Computed values

Within r2SCAN, RbK3Zn2As2H2 (Pm) (remark: without LO-TO splitting) is found to have a highest phonon wavenumber at q = 0 (without LO–TO splitting) of 1313 cm-1.

Within HSE06, Be3ZnS2Se2 (#160) (-4.5% (0001) biaxial strain) is found to have a computed energy gap of 1.9 eV.

Within PBEsol, YGaGe2 (#123) is found to have a density of states within about 0.2 eV of the Fermi energy of 0.358 states/eV per atom, an isotropic shear modulus μ (Hill approximation) of 37.25 GPa, a modulus of elasticity (Hill average) of 96.86 GPa, a C11 of 119.8 GPa, a C12 of 60.61 GPa and a C13 of 64.12 GPa.

InAl4Sb5 (#119) (-1.6% (001) biaxial strain) was studied in PBEsol (remark: without LO-TO splitting), where its highest phonon wavenumber at q = 0 (without LO–TO splitting) equals 337 cm-1.

Within RS-DDH, CaV2O6 (#12) (-4.5% (001) biaxial strain, out-of-plane dimension fixed) is found to have a computed E_g^dir of 5.385 eV.

BaSrBiI (R3m) was studied in PBEsol (remark: doubtful), where its ε_∞ (isotropic average) equals 7.766 and its direction-averaged n(0) equals 2.787.

InGaAl3P5 (#44) (+0.5% (001) biaxial strain) was studied in r2SCAN, where its cell parameter a equals 3.947 Å, its cell length b equals 3.947 Å, its c lattice constant equals 27.67 Å, its volumetric mass density equals 3.238 g/cm3, its average distance from each atom to its closest neighbor equals 2.395 Å and its smallest first-neighbour distance of phosphorus equals 2.374 Å.

Within GFN1-xTB (tight binding), α-Ga2O3 (-2.4% (10-10) biaxial strain) is found to have a volume of 10 Å³ per atom. Experiment gives unstrained Ga2O3 (C2/m) a volume of 10.44 Å³/atom (273 K, diffraction).

Tl3BiTe4 (#139) was studied in LDA, where its ΔE_f equals -0.2 eV per atom.

Within GLLB-SC, PbZn3SSe3 (#25) is found to have an electron band mass of 0.29 m0.

Ti5Ge (#65) was studied in HSE06, where its density of states within about 0.2 eV of the Fermi energy equals 0.531 states/eV per atom.

Pb2Sn2Te2SSe (#8) was studied in HSE06, where its electron band mass equals 0.15 m0.

Within PBEsol+U+SOC, BaPtSn2Si (#107) is found to have a density of states within about 0.2 eV of the Fermi energy of 0.290 states/eV per atom.

Zr6ScGa2N3 (#12) was studied in HSE06, where its volume equals 17 Å³ per atom.

Al4NP2As (Pmm2) (+1% uniaxial strain along [001], other dimensions held) was studied in r2SCAN (remark: doubtful), where its ε_∞ (isotropic average) equals 7.675 and its direction-averaged n(0) equals 2.770.

Within r2SCAN, Hg4SnSe5 (#139) (remark: without LO-TO splitting) is found to have a highest phonon wavenumber at q = 0 (without LO–TO splitting) of 154 cm-1.